First-principles data

| Formula | Space group | Case | measured | Functional | Remark | Result |
|---|---|---|---|---|---|---|
| Zn2Cr2Ti2O9 | P-3c1 | - | - | DFT (r2SCAN) | - | maximum atom-resolved spin moment 2.830 μB |
| Li3Fe3PdO8 | R-3m | +0.8% biaxial strain parallel to (0001) | - | DFT (r2SCAN) | - | maximum atom-resolved spin moment 4.117 μB; ΔE vs. the undeformed cell 1.136 meV/atom; half-trace of the in-plane stress tensor (compression negative) 2.631 GPa |
| manganese thiophosphate (MnPS3) | C2/m | uniaxially strained by +2.25% along [010] | unstrained MnPS3 (monoclinic layered, antiferromagnetic, C2/m): ordered moment 4.43 μB (for Mn, neutron powder diffraction) | DFT (r2SCAN) | doubtful: the result may have an error that comes from the set-up or the analysis | maximum atom-resolved spin moment 4.396 μB |
| Ag2CrMn3O8 | R-3m | - | - | DFT (r2SCAN) | - | maximum atom-resolved spin moment 3.520 μB |
| Y3CeO4 | Amm2 | at 15 GPa | - | hybrid DFT (HSE06) | - | maximum atom-resolved spin moment 0.591 μB |
| Cs2MoLiF6 | Fm-3m | - | - | PW91 | - | maximum atom-resolved spin moment 2.515 μB |
| MgMnO3 | R-3 | - | ordered moment 2.527 μB (for Mn, 3 K, powder neutron diffraction) | PBEsol+U | - | maximum atom-resolved spin moment 2.829 μB |
| CuIn2Al3O8 | Cm | - | - | DFT (r2SCAN) | - | maximum atom-resolved spin moment 0.072 μB |